Task: estimate the PBE0 result for Y2NAs (P3m1).
Answer: calculated minimum vertical band gap 2.711 eV

Q: What does PBE give for orthorhombic NbV2WSi8 (Pmmm)?
A: The longest Si bond length in the first coordination shell is 2.761 Å.

Q: What does PBEsol give for cubic Na3BaLuSe4 (P-43m) (uniaxial strain ∥ [001]: +1%)?
A: The mean atomic volume is 32.7 Å3/atom.

Task: estimate the PET-MAD-S 1.6 (machine-learned potential) result for orthorhombic Au3Ag3Sb2 (Pmm2) (remark: doubtful: it relaxed to a cell whose proportions differ from the given one's by over 8%).
Answer: minimum optical phonon frequency ω_min at the Γ point (imaginary modes negative) -62.21 cm-1

Q: What does PBE0@PBE give for tetragonal RbKMg2F6 (P4/mmm)?
A: The calculated minimum vertical band gap is 10.57 eV.

Task: estimate the PBEsol result for rutile-type VF2 (+0.5% biaxial strain parallel to (001)).
Answer: minimum optical phonon frequency ω_min at the Γ point (imaginary modes negative) 44.33 cm-1

Task: estimate the rev-vdW-DF2 result for 1T-TiS2 (+1% biaxial strain parallel to (0001)).
Answer: mean atomic volume 18.8 Å3/atom
As measured, unstrained TiS2 (P-3m1) has a volume of 18.96 Å³/atom (diffraction).

Task: estimate the r²SCAN result for tetragonal SrS2 (I4/mcm).
Answer: mean atomic volume 24.1 Å3/atom

Q: What does r²SCAN give for cubic TiCu (Pm-3m) (in the ScCu lattice)?
A: The incompressibility is 59 GPa.

Q: What does PET-OMAD-S (machine-learned potential) give for Cd4S3Se (Cm) (-4.5% biaxial strain in the (001) plane)?
A: The strain energy Es is 23.38 meV atom⁻¹ and the ⟨σ∥⟩ (tension positive) is -3.316 GPa.

Q: What does LDA give for monoclinic Sn2Ge2Se3Te (Pm) (uniaxial strain ∥ [010]: +1.6%)?
A: The mean atomic volume is 24.7 Å3/atom.

Task: estimate the PBE result for tetragonal Zr2Cd (I4/mmm).
Answer: calculated density 7.270 g cm⁻³, mean nearest-neighbor separation 3.088 Å, a-axis lattice constant 3.088 Å, cell parameter along the c axis 14.13 Å and ⟨d⟩ from the Zr site to its 12 NNs 3.160 Å

Task: estimate the PBE result for hexagonal WTaSi2 (P-6m2).
Answer: minimum optical phonon frequency ω_min at the Γ point (imaginary modes negative) 127.1 cm-1

Q: What does PBE give for trigonal PbZrN2 (P3m1) (remark: doubtful: it includes the strain energy of another functional's geometry)?
A: The formation energy per atom is -0.55 eV/atom.

Q: What does PBE give for MnTiPSb (P3m1) (at 2 GPa)?
A: The calculated bandgap is 0.00 eV.

Task: estimate the r²SCAN result for orthorhombic BaSrTiPbO6 (Pmm2) (+0.8% biaxial strain parallel to (001)).
Answer: a-axis lattice constant 5.785 Å, unit cell dimension b 5.820 Å, cell parameter along the c axis 4.221 Å, calculated density 6.731 g cm⁻³, mean nearest-neighbor separation 2.118 Å and shortest Ba nearest-neighbour distance 2.859 Å

Q: What does PET-MAD-S 1.6 (machine-learned potential) give for monoclinic Ga2AlN3 (Cc) (-2% biaxial strain parallel to (001))?
A: The strain energy Es is 13.52 meV atom⁻¹ and the ⟨σ∥⟩ (tension positive) is -10.14 GPa.

Task: estimate the PBEsol result for orthorhombic ordered W0.25Mo0.75N (Fmm2) (uniaxial strain ∥ [010]: +1.6%).
Answer: mean atomic volume 10.1 Å3/atom

Q: What does SevenNet-l3i5 (machine-learned potential) give for orthorhombic Mg2ZrTiO6 (Amm2)?
A: The mean atomic volume is 14.0 Å3/atom.

Q: What does PBE give for BaCaMn2Bi4 (P4mm) (remark: not the ground state)?
A: The near-EF spin polarization is -13.96 % and the maximum spin magnetic moment on a single atom is 3.817 μ_B.

Q: What does PET-OMat-S (machine-learned potential) give for trigonal CaCd2P2 (P-3m1) (+2% biaxial strain parallel to (0001))?
A: The mean atomic volume is 23.4 Å3/atom.
Experimentally, unstrained CaCd2P2 (P-3m1) has a volume of 22.28 Å³/atom (diffraction).

Task: estimate the PBEsol result for ZrPtSi2 (Pmn21).
Answer: longest Zr bond length in the first coordination shell 3.522 Å

Q: What does PBE give for BaAu2PbO4 (C2/m) (-1.5% biaxial strain in the (001) plane)?
A: The mean atomic volume is 19.9 Å3/atom.

Q: What does PBEsol give for monoclinic LaYNb2O8 (C2) (+4.5% biaxial strain parallel to (010))?
A: The conduction-band effective mass is 1.28 m_0.